Computed values

GGA-PBE gives a two-dimensional structure of ZrSeTe a near-Fermi-level density of states (DOS, window half-width ≈ 0.2 eV) of 0.262 states/eV per atom.
GGA-PBEsol gives Co2PdNi3 in #156 (-1.5% biaxial strain in the (0001) plane) a near-Fermi-level density of states (DOS, window half-width ≈ 0.2 eV) of 1.178 states/eV per atom, a spin polarization ratio near the Fermi energy of -71.85 %, a maximum local spin moment of 1.742 μ_B, an energy difference ΔE with respect to the unstrained lattice of 7.731 meV per atom and a mean in-plane stress σ_∥ (positive = tensile) of -7.650 GPa.
GGA-PBE predicts that PbGe in #186 has a near-Fermi-level density of states (DOS, window half-width ≈ 0.2 eV) of 0.121 states/eV per atom.
LDA predicts that cubic fluorite tin dioxide (remark: doubtful) has a near-Fermi-level density of states (DOS, window half-width ≈ 0.2 eV) of 0.019 states/eV per atom.
WC predicts that Ni2AuInSb in #156 has a near-Fermi-level density of states (DOS, window half-width ≈ 0.2 eV) of 0.410 states/eV per atom.
r²SCAN+D3(BJ) predicts that a sheet of In2Te3 has a near-Fermi-level density of states (DOS, window half-width ≈ 0.2 eV) of 0.300 states/eV per atom.
LDA gives TaCrAlC in P-3m1 a near-Fermi-level density of states (DOS, window half-width ≈ 0.2 eV) of 0.475 states/eV per atom.
AM05 predicts that iron arsenide (FeAs) in #216 has a near-Fermi-level density of states (DOS, window half-width ≈ 0.2 eV) of 0.898 states/eV per atom and a ⟨v_F⟩ of 3.246 10⁵ m/s.
GGA-PBEsol gives rock-salt aluminum arsenide a near-Fermi-level density of states (DOS, window half-width ≈ 0.2 eV) of 0.396 states/eV per atom and a ⟨v_F⟩ of 7.579 10⁵ m/s.
r²SCAN gives TmMg in Pm-3m (remark: doubtful: the average over energy may be far from the value at the Fermi level itself, and can even change the other way) a near-Fermi-level density of states (DOS, window half-width ≈ 0.2 eV) of 4.103 states/eV per atom, a ⟨v_F⟩ of 1.027 10⁵ m/s and a spin polarization ratio near the Fermi energy of -80.21 %.
GGA-PBE gives MgCu3O4 in Cm a near-Fermi-level density of states (DOS, window half-width ≈ 0.2 eV) of 1.014 states/eV per atom.
GGA-PBEsol predicts that ordered Ge0.25Si0.75 in #5 (remark: doubtful) has a near-Fermi-level density of states (DOS, window half-width ≈ 0.2 eV) of 0.099 states/eV per atom.
GGA-PBEsol gives TiTaAl2 in #10 a near-Fermi-level density of states (DOS, window half-width ≈ 0.2 eV) of 0.900 states/eV per atom and a ⟨v_F⟩ of 2.847 10⁵ m/s.
GGA-PBEsol gives InBiOTe in #129 a near-Fermi-level density of states (DOS, window half-width ≈ 0.2 eV) of 0.409 states/eV per atom.
r²SCAN gives ordered W0.6Mo0.4 in #12 a near-Fermi-level density of states (DOS, window half-width ≈ 0.2 eV) of 0.470 states/eV per atom.
GGA-PBE gives Ni3Fe in #139 a near-Fermi-level density of states (DOS, window half-width ≈ 0.2 eV) of 1.016 states/eV per atom, a ⟨v_F⟩ of 2.352 10⁵ m/s, a spin polarization ratio near the Fermi energy of -68.64 % and a maximum local spin moment of 2.828 μ_B. When Ni3Fe (Pm-3m) is measured, the ordered moment is 2.75 μB (for Fe, neutron diffraction).
r²SCAN gives ZrPdSi4 in #38 a near-Fermi-level density of states (DOS, window half-width ≈ 0.2 eV) of 0.483 states/eV per atom.
LAK predicts that BaSn2PAs in #99 (remark: doubtful) has a near-Fermi-level density of states (DOS, window half-width ≈ 0.2 eV) of 0.394 states/eV per atom.
rev-vdW-DF2 predicts that Ge2SiC in #160 has a near-Fermi-level density of states (DOS, window half-width ≈ 0.2 eV) of 0.297 states/eV per atom and a ⟨v_F⟩ of 7.305 10⁵ m/s.
GGA-PBEsol predicts that Li4CaCdSi2 in #166 has a near-Fermi-level density of states (DOS, window half-width ≈ 0.2 eV) of 0.189 states/eV per atom, a Voigt–Reuss–Hill shear modulus of 17.64 GPa, a VRH Young's modulus of 46.70 GPa, a single-crystal elastic constant C11 of 102.0 GPa, a single-crystal elastic constant C12 of 18.72 GPa and a single-crystal elastic constant C13 of 18.98 GPa.
revPBE predicts that Ti4WC5 in #166 has a near-Fermi-level density of states (DOS, window half-width ≈ 0.2 eV) of 0.238 states/eV per atom.
GGA-PBEsol gives FeCoO2 in #123 (+1.5% biaxial strain in the (001) plane) (remark: not the ground state) a near-Fermi-level density of states (DOS, window half-width ≈ 0.2 eV) of 0.934 states/eV per atom, a ⟨v_F⟩ of 1.434 10⁵ m/s, a spin polarization ratio near the Fermi energy of -76.50 %, a maximum local spin moment of 3.694 μ_B, an energy difference ΔE with respect to the unstrained lattice of 3.705 meV per atom and a mean in-plane stress σ_∥ (positive = tensile) of 4.154 GPa.
GGA-PBEsol predicts that PdNi2 in #15 (+0.8% biaxial strain in the (010) plane) has a near-Fermi-level density of states (DOS, window half-width ≈ 0.2 eV) of 1.621 states/eV per atom, a spin polarization ratio near the Fermi energy of -80.90 %, a maximum local spin moment of 0.787 μ_B, an energy difference ΔE with respect to the unstrained lattice of 1.672 meV per atom and a mean in-plane stress σ_∥ (positive = tensile) of 3.141 GPa.
GGA-PBEsol predicts that dimolybdenum nitride (Mo2N) in #141 has a near-Fermi-level density of states (DOS, window half-width ≈ 0.2 eV) of 0.675 states/eV per atom.
LDA predicts that BeSnCTe in #24 (at 4.5 GPa) (remark: doubtful) has a near-Fermi-level density of states (DOS, window half-width ≈ 0.2 eV) of 0.145 states/eV per atom.
GGA-PBEsol predicts that Na2VOsO6 in #166 (on the lattice of Na2NbOsO6) has a near-Fermi-level density of states (DOS, window half-width ≈ 0.2 eV) of 0.361 states/eV per atom.
LDA (VWN) gives Mn2Co4SnSb in #166 (on the lattice of Mn2Co4GeSb) a near-Fermi-level density of states (DOS, window half-width ≈ 0.2 eV) of 0.625 states/eV per atom, a spin polarization ratio near the Fermi energy of -22.25 % and a maximum local spin moment of 2.992 μ_B.
r²SCAN+rVV10 predicts that titanium disulfide (TiS2) in #194 (remark: doubtful) has a near-Fermi-level density of states (DOS, window half-width ≈ 0.2 eV) of 0.183 states/eV per atom.
GGA-PBE gives Fe3CoNi2 in #47 a near-Fermi-level density of states (DOS, window half-width ≈ 0.2 eV) of 0.883 states/eV per atom, a spin polarization ratio near the Fermi energy of -58.40 % and a maximum local spin moment of 2.651 μ_B.
r²SCAN predicts that RuNbO4 in #65 has a near-Fermi-level density of states (DOS, window half-width ≈ 0.2 eV) of 0.363 states/eV per atom, a spin polarization ratio near the Fermi energy of -68.52 % and a maximum local spin moment of 0.989 μ_B.
GGA-PBEsol predicts that a sheet of SnCuO2 (+3% uniaxial strain in its plane, at right angles to a shortest lattice vector) (remark: doubtful) has a near-Fermi-level density of states (DOS, window half-width ≈ 0.2 eV) of 0.291 states/eV per atom.
GGA-PBEsol gives Co4HfZrSi4 in Cmmm (+5.4% shear strain between [010] and [100]) a near-Fermi-level density of states (DOS, window half-width ≈ 0.2 eV) of 0.523 states/eV per atom, an energy difference ΔE with respect to the unstrained lattice of 14.61 meV per atom and a shear stress σ_s of 6.603 GPa.